DFT results

r2SCAN+rVV10 gives RbSeH (space group P4/nmm) a total magnetic moment per atom of 0.00 μB per atom.

r2SCAN meta-GGA predicts that Ru3ThSi2 (space group P6/mmm) has a theoretical density of 10.00 g/cm3, an E_hull (compound itself excluded from the hull) of 56 meV per atom, a cohesive energy per atom of 6.47 eV atom⁻¹ and a density of states at the Fermi energy of 0.52 per eV per atom.

r2SCAN+rVV10 predicts that RbKO (space group F-43m) has a total magnetic moment per atom of 0.00 μB per atom.

r2SCAN meta-GGA predicts that ULiSiO5 (space group P21/c) has an average volume per atom of 13.9 Å³ per atom.

HSE06 hybrid DFT gives PoS2 (space group R-3m) a theoretical direct band gap of 1.34 eV.

r2SCAN+rVV10 predicts that La2GeI2 (space group P-3m1) has a hole effective mass in the heaviest direction of 20.17 m_e, a vertical energy spacing from the valence band edge to the next band below of 0.00 eV, a minimum CB to CB+1 separation ΔE_min around the CBM of 1.63 eV, a minimum splitting between the top two valence bands near the VBM of 0.00 eV, an energy separation between the CBM and the opposite-spin conduction band edge of 0.00 eV and an energy separation between the VBM and the opposite-spin valence band edge of 0.00 eV.

r2SCAN+rVV10 predicts that CeLi2I2Cl4 (space group C2/m) has a formation energy from the elements of -1.90 eV atom⁻¹.

r2SCAN+rVV10 predicts that IrBa (space group P63/mmc) (wavelength: 633, thickness: 10) has a C* (CIE L*C*h) of 6, a solar-weighted absorptance of a planar surface of 53 %, a visible light transmittance of a 10 nm thick film of 50 % and a width of the hyperbolic energy window of 1.54 eV.

r2SCAN, for the best-conducting or the mean polarisation gives Sn2NiSr (space group Cmcm) (remark: above a zero of ε1 at 1.90 eV that is too damped to count) a lowest plasmon energy (best-conducting or mean polarization) of 12.53 eV.

r2SCAN meta-GGA gives Sc8B2C3 (space group R-3m) an average volume per atom of 16.5 Å³ per atom.

derived from perturbation theory for the dielectric response (r2SCAN) gives PdBa4Te3 (space group Im-3m) a maximum refractive index n over all polarization directions of 3.36 and an average transverse effective charge of palladium of -2.22 e.

r2SCAN meta-GGA predicts that BaLaFeO4 (space group I4mm) (remark: or more) has a hole effective mass in the heaviest direction of 50 m_e.

r2SCAN meta-GGA gives Os7Sc4Ge6 (space group Im-3m) a total magnetic moment per atom of 0.07 μB per atom.

r2SCAN meta-GGA predicts that Li3H2F (space group Cmcm) has an ε(0) of 7.8.

r2SCAN meta-GGA gives PtO2 (space group C2/m) a theoretical density of 11.32 g/cm3, an E_hull (compound itself excluded from the hull) of 18 meV per atom and a cohesive energy per atom of 4.39 eV atom⁻¹. Experimentally, PtO2 (phase not stated) has a density of 10200 kg/m³ (298 K).

r2SCAN meta-GGA gives SrNi2Si2 (space group I4/mmm) a formation energy from the elements of -0.43 eV atom⁻¹.

r2SCAN meta-GGA predicts that double perovskite strontium aluminum tantalate (space group Fm-3m) has an ε_∞ of 4.02, a frequency of the softest optical mode at the Brillouin-zone center of 47 cm-1 and a maximum zone-center phonon frequency with LO-TO splitting of 868 cm-1.

r2SCAN meta-GGA predicts that Sb2O3 (diantimony trioxide) (space group R32) has an average volume per atom of 22.4 Å³ per atom. In experiments on Sb2O3 (Fd-3m), the volume is 17.34 Å³/atom (diffraction).

r2SCAN meta-GGA predicts that ZrSrN2 (space group P63/mmc) has a formation energy from the elements of -1.56 eV atom⁻¹.

r2SCAN meta-GGA gives InCd2Au2 (space group P-3m1) (treated as non-magnetic) an average volume per atom of 21.5 Å³ per atom.

DFT-LDA gives antifluorite diberyllium carbide a theoretical density of 2.57 g/cm3. As measured, Be2C (Fm-3m) has a density of 2.4 g/cm³.

r2SCAN meta-GGA predicts that Ti3La2SrO10 (space group Cmcm) has a theoretical density of 5.40 g/cm3, an E_hull (compound itself excluded from the hull) of 15 meV per atom and a cohesive energy per atom of 6.82 eV atom⁻¹.

HSE06 hybrid DFT predicts that CoPS (cobalt phosphosulphide) (space group Pmn21) has a theoretical direct band gap of 2.50 eV.

r2SCAN+rVV10 gives HfAgRbTe3 (space group P21/m) a formation energy from the elements of -0.91 eV atom⁻¹.